Computed values

LaScFe4 (F-43m), +3% [001] uniaxial strain, lateral dimensions fixed
functional: PBEsol
mean nearest-neighbour distance: 2.640 Å
d_min(Fe–first shell): 2.487 Å
distance from Fe to its farthest first-shell neighbor: 2.559 Å

Sc4COCl4, ultrathin sheet, biaxially strained in plane by +3%
functional: PBE
theoretical bandgap: 0.00 eV

TiSiN2O (P21), (001) in-plane biaxial strain of +4.5%
functional: PET-OMat-S (machine-learned potential)
energy relative to the unstrained structure: 28.62 meV/atom
average in-plane normal stress (+ tensile, − compressive): 7.416 GPa

neodymium cuprate (I4/mmm), (001) in-plane biaxial strain of -0.75%
functional: PBEsol
magnetic moment: 0.80 μ_B/atom

cubic LAO, +3% [111] uniaxial strain, lateral dimensions fixed
functional: PBEsol
energy relative to the unstrained structure: 11.50 meV/atom
uniaxial normal stress (compression negative): 11.49 GPa

Sr2ZrRuO6 (I4/m), (001) in-plane biaxial strain of +1.2%
functional: r2SCAN
ε⊥ (normal to the (001) plane): -0.707 %

niobium phosphide (I41md), +1% strain applied along the [001] axis
functional: PET-OMat-S+D3(BJ) (machine-learned potential)
average volume per atom: 15.7 A^3/atom

NiSi (P4/mmm)
functional: SCAN
DOS near EF (about ±0.2 eV): 0.357 states/eV per atom

SnO (Pmn21), +2% uniaxial strain along [001]
functional: PET-OMAD-S+D3(BJ) (machine-learned potential)
remark: doubtful: it relaxed to a cell whose proportions differ from the given one's by over 8%
average volume per atom: 16.7 A^3/atom
expt.: unstrained SnO (P4/nmm): volume = 17.48 Å³/atom (diffraction)

InAlNSb (Cm), keeping the InGaNSb lattice
functional: PBE
mean nearest-neighbour distance: 2.014 Å
average distance from the Al site to its first coordination shell: 1.846 Å

HfPtSe4 (P2/m)
functional: HSEsol
theoretical Eg^dir: 1.206 eV

rock-salt SiC (Fm-3m)
functional: PET-MAD-S 1.6 (machine-learned potential)
B0: 252 GPa
expt.: SiC (phase not stated): bulk modulus = 230.2 GPa (Birch-Murnaghan fit to 68.4 GPa with K0' = 4, diamond anvil cell compression)

chalcopyrite cadmium silicon phosphide, keeping the CdSiAs2 lattice
functional: PBEsol
theoretical bandgap: 1.06 eV
expt.: unstrained CdSiP2 (chalcopyrite, I-42d): band gap = 2.21 eV

NaCoCl3 (Cmcm), +1.6% biaxial strain in the (001) plane
functional: PBE
magnetic moment: 0.60 μ_B/atom

zinc blende niobium nitride
functional: r2SCAN
average volume per atom: 13.4 A^3/atom
expt.: NbN (Fm-3m): volume = 10.47 Å³/atom (diffraction)

FePtCo6 (P4/mmm)
functional: PBEsol
magnetic moment: 1.60 μ_B/atom

InAlN2 (P3m1), +2% biaxial strain in the (11-20) plane
functional: PBE+D3(BJ)
theoretical Eg^dir: 0.750 eV
expt.: Al0.5In0.5N (alloy, wurtzite, P63mc): optical gap = 2.56 eV (film, sputtered on sapphire, degenerate n-type 10^20-10^21 cm-3, Burstein-Moss shifted)

CoIrTi2CuAl5 (Pm)
functional: revTPSS
DOS near EF (about ±0.2 eV): 0.500 states/eV per atom

Fe2PtNi9 (P4/mmm)
functional: PBEsol
average volume per atom: 11.0 A^3/atom

Mn5S4Se (R3m)
functional: PBE
formation energy from the elements: -0.55 eV atom⁻¹

alpha-iron, (001) in-plane biaxial strain of -2%
functional: PBE
magnetic moment: 2.16 μ_B/atom
expt.: unstrained Fe (Im-3m): saturation moment per atom = 2.22 μB (bulk)

lanthanum tantalate (P-4m2)
functional: PBEsol
formation energy from the elements: -2.96 eV atom⁻¹

GeSb2Te4, sheet, -0.75% biaxial strain in its plane
functional: MS2
remark: doubtful
ionization potential: 4.51 eV

tetragonal lithium indium oxide, (001) in-plane biaxial strain of -3.6%
functional: PET-MAD-S 1.6 (machine-learned potential)
average volume per atom: 10.9 A^3/atom

ZrGeSi2O8 (P2/m), -1% biaxial strain in the (100) plane
functional: rigid-ion Morse (force field)
average volume per atom: 9.6 A^3/atom

BeZnS2 (R3m)
functional: PBE+U
reciprocal of the direction-averaged inverse hole effective mass: 0.481 m_e

tetragonal lanthanum niobate, (001) in-plane biaxial strain of +1.5%
functional: PBE
ε⊥ (normal to the (001) plane): -1.295 %

Al7P3As2Sb2 (R3m), (0001) in-plane biaxial strain of -4.5%
functional: r2SCAN
average volume per atom: 22.0 A^3/atom

InB4N3As2 (Cm)
functional: r2SCAN+rVV10
electron effective mass m*: 0.47 m_e

Y3Sc4N7 (C2/m), C2/m ordering, 52% unlike pairs
functional: PBE
remark: doubtful: the gap is so narrow that the bands may be crossed or inverted
theoretical Eg^dir: 0.674 eV

vacancy-ordered double perovskite rubidium hexachlorostannate, +3% strain applied along the [110] axis
functional: GW (G₀W₀@PBE)
theoretical bandgap: 5.03 eV
expt.: unstrained Rb2SnCl6 (Fm-3m): optical gap = 4.42 eV (powder, diffuse reflectance)

LiRh2As (Fm-3m), at p = 6 GPa
functional: optB88-vdW
lowest optical phonon frequency at Γ (imaginary shown as negative): 170.8 cm⁻¹